formula & symmetry & system & measured & functional & remark & result \\
\hline
CdZn4SeTe4 & Imm2 & - & - & LDA & - & volume per atom 27.3 Å³/atom \\
Fr2CuAgO4 & Amm2 & uniaxially strained by +3% along [100], zero transverse strain & - & r²SCAN & - & energy relative to the unstrained structure 8.972 meV per atom; longitudinal stress in uniaxial tension (+) or compression (−) 3.863 GPa \\
HfRuFe4 & F-43m & - & - & AM05 & doubtful: it includes the strain energy of another functional's geometry & ΔHf -0.11 eV/atom \\
MgCdTeS & Pm & +1.8% shear deformation between [001] and [010] & - & B1WC & - & calculated VBM–CBM gap 2.00 eV \\
Sr2RuAlO6 & Fm-3m & (001) plane strained biaxially by +1.5% & - & r²SCAN & not the ground state & lowest zone-centre optic mode frequency (negative when imaginary) -50.99 cm^-1 \\
Mg7ZnO8 & R-3m & - & - & r²SCAN & - & calculated lowest direct band-gap energy E_dir 4.333 eV \\
sodium metaborate & Cc & - & - & MGGAC & - & conduction-band effective mass 0.61 m_e \\
ZnGaAlS2O2 & C2 & - & - & PBEsol & without LO-TO splitting & top zone-centre optical mode 686 cm^-1 \\
MgCdSeS & Pmm2 & (001) plane strained biaxially by -1.5% & - & HSE03 & - & calculated VBM–CBM gap 1.41 eV \\
rock-salt cadmium(II) oxide & - & [001] axis strained uniaxially by -1.6% & - & LDA & - & lowest zone-centre optic mode frequency (negative when imaginary) 273.5 cm^-1 \\
Ga2Al3N5 & I4/mmm & pressure: 8 GPa & - & WC & - & volume per atom 8.6 Å³/atom \\
Zn2HfO4 & C2/m & (010) plane strained biaxially by +1% & - & HSE06 & - & calculated VBM–CBM gap 4.49 eV \\
3R-silver aluminum oxide & - & [1-100] axis strained uniaxially by -2.25% & - & r²SCAN & - & energy relative to the unstrained structure 5.462 meV per atom; longitudinal stress in uniaxial tension (+) or compression (−) -6.913 GPa \\
K2MoOF5 & I4mm & - & - & BEEF-vdW & doubtful & conduction-band effective mass 7.63 m_e \\
InGaO3 & Cmc21 & [100] axis strained uniaxially by +1.5% & unstrained InGaO3 (P63/mmc): volume = 11.42 Å³/atom (diffraction) & MACE-MPA-0+D3(BJ) (machine-learned potential) & - & volume per atom 12.8 Å³/atom \\
PbSiGe2 & C2/m & uniaxially strained by +3% along [010], zero transverse strain & - & r²SCAN & - & lowest zone-centre optic mode frequency (negative when imaginary) 35.70 cm^-1 \\